SCAN+rVV10 run on NbVO5 (P4/nmm) finished: calculated smallest direct gap = 2.131 eV
PBEsol run on tetragonal NdAuIn3 (I4mm) finished: density = 9.242 g/cm³, mean distance to the nearest neighbour = 2.841 Å, lattice constant a = 4.468 Å, lattice constant c = 12.34 Å, mean distance from the Au site to its 5 nearest neighbours = 2.747 Å
r²SCAN run on orthorhombic Nb3Mo13 (Amm2), biaxially strained by -0.8% in the (001) plane finished: longest distance from Nb to its first shell of neighbours = 2.771 Å, strain normal to the (001) plane = 0.835 %
PET-OMat-S+D3(BJ) (machine-learned potential) run on rhombohedral COTe (R3m), +2% [11-20] uniaxial strain finished: volume = 26.4 Å³ per atom
HSE12s run on orthorhombic K3TaSe3Te (Cmc2_1) finished: calculated band gap = 2.51 eV
r²SCAN run on tetragonal ScTiHf2Pd12 (I4/mmm), -0.5% [100] uniaxial strain finished: density of states within about 0.4 eV of the Fermi level = 0.149 states/eV per atom, energy relative to the unstrained cell = 0.307 meV/atom, uniaxial stress, positive in tension = -1.267 GPa
EAM (force field) run on triclinic AuCu4Ni2 (P-1) finished: volume = 12.3 Å³ per atom
rSCAN run on simple hexagonal germanium finished: volume = 18.6 Å³ per atom; vs experimental value: Ge (Fd-3m): volume = 22.64 Å³/atom (298 K, diffraction)
PBEsol run on orthorhombic Sc4CSeS (Imma) finished: volume = 19.1 Å³ per atom
MACE-MPA-0 (machine-learned potential) run on SrTiNiAs2 (C2) finished: bulk modulus = 55 GPa
r²SCAN run on rhombohedral MgNiSn2O6 (R3), collinear AFM, moments changing sign from one (10-10) plane to the next finished: largest spin moment on one atom = 1.692 μB, energy relative to the ferromagnetic start = -1.04 meV per Ni atom
HSE06+BSE run on BN (F-43m) finished: median energy of the optical transitions = 11.38 eV